Within DFT (PBEsol), Ba₃SrGe₂Te₈ (Pm) is found to have a V/N of 35.9 Å³ per atom.
Within PET-OMAD-S (machine-learned potential), NbVMo₂ (P4/mmm) is found to have a V/N of 15.2 Å³ per atom.
RbKH₂Cl₄ (I422) was studied in r2SCAN-L, where its V/N equals 24.2 Å³ per atom.
Within HISS, HgPb₂I₄ (C2/m) is found to have a V/N of 53.4 Å³ per atom.
Mg₃Sc₂Ru (P4/mmm) was studied in DFT (LDA), where its V/N equals 19.9 Å³ per atom.
Within SG4, Ti₂AlN (C2/m) is found to have a V/N of 13.0 Å³ per atom.
NiAuAgIn₂ (P3m1) was studied in DFT (r2SCAN), where its V/N equals 19.0 Å³ per atom.
PtCoO₂ (R3̄m) was studied in r2SCAN+rVV10, where its V/N equals 10.1 Å³ per atom.
RbNCO (R3m) was studied in DFT (PBEsol), where its V/N equals 22.6 Å³ per atom.
Within PET-OMat-S (machine-learned potential), Cu2ZnSnS4 (I-42m) (-1.5% uniaxial strain along [100]) is found to have a V/N of 20.3 Å³ per atom. Experiment gives unstrained Cu2ZnSnS4 (I-4) a volume of 20.02 Å³/atom (293 K, diffraction).
KAgO₂ (C2/c) was studied in DFT (PBEsol), where its V/N equals 19.6 Å³ per atom.
ZrTiSe₂Te₂ (P2/m) was studied in rev-vdW-DF2, where its V/N equals 26.8 Å³ per atom.
LaIrAl₃ (I4mm) was studied in DFT (LDA), where its V/N equals 19.5 Å³ per atom.
Within HSE06+D3, Bi₂Se₂IBr (Pm) (+2.4% uniaxial strain along [001]) is found to have a V/N of 34.8 Å³ per atom.
Within optB88-vdW, AlInN2 (P-4m2) (+3% uniaxial strain along [100]) is found to have a V/N of 13.3 Å³ per atom.
Mo3CP2 (R32) was studied in PET-OMAD-S (machine-learned potential), where its V/N equals 12.8 Å³ per atom.
KAgC2 (P4/mmm) (-2.25% biaxial strain in the (110) plane) was studied in PET-OMat-S (machine-learned potential), where its V/N equals 24.2 Å³ per atom.
Within DFT (PBEsol), ordered Mg₀.₄Zn₀.₆O (I4̄m2) (-2% biaxial strain in the (001) plane) is found to have a V/N of 11.7 Å³ per atom.
Within AM05, ordered Sn₀.₅Ge₀.₂₅Si₀.₂₅ (Pmm2) is found to have a V/N of 27.9 Å³ per atom.
Within DFT (PBEsol), Na3As-type K3As (P63/mmc) is found to have a V/N of 36.6 Å³ per atom. Measurements on K3As (P63/mmc) find a volume of 36.99 Å³/atom (diffraction).
Within r2SCAN+SOC, Na2AcYS4 (P2/m) (at 6 GPa) is found to have a V/N of 22.4 Å³ per atom.
Within HSE03, HfZrMo₂Si₂ (Cm) is found to have a V/N of 16.4 Å³ per atom.
Within DFT (PBEsol), W₂CuGa (Pmmm) is found to have a V/N of 14.3 Å³ per atom.
KSeO2Br (P21/m) was studied in DFT (r2SCAN), where its V/N equals 24.2 Å³ per atom.
Within hybrid DFT (HSE06), ZnNiGaAl (P4mm) is found to have a V/N of 13.7 Å³ per atom.
Within DFT (PBEsol), Al3GaTiO8 (Cm) is found to have a V/N of 10.5 Å³ per atom.
CdInGaSe₂Te₂ (C2) (-2.4% uniaxial strain along [001]) was studied in r2SCAN+SOC, where its V/N equals 31.3 Å³ per atom.
VCrPt4 (Pmmm) (-3% uniaxial strain along [010]) was studied in DFT (r2SCAN) (remark: doubtful), where its V/N equals 14.5 Å³ per atom.
LiNbO3-type zinc metatitanate (R3c) (-1.5% biaxial strain in the (0001) plane) was studied in DFT (r2SCAN), where its V/N equals 10.1 Å³ per atom.
Within AM05+SOC, zirconium monosulfide (ZrS) (P4/nmm) is found to have a V/N of 17.3 Å³ per atom. Measurements on it find a volume of 19.88 Å³/atom (diffraction).
Within DFT (PBEsol), PtNi (R3̄m) is found to have a V/N of 13.0 Å³ per atom.
SnCl3 (C2/m) (at 8 GPa) was studied in rVV10 (remark: doubtful: the cells may differ in a second way, such as a distortion that only some of them made, so their differences needn't come from the stated change), where its V/N equals 22.6 Å³ per atom.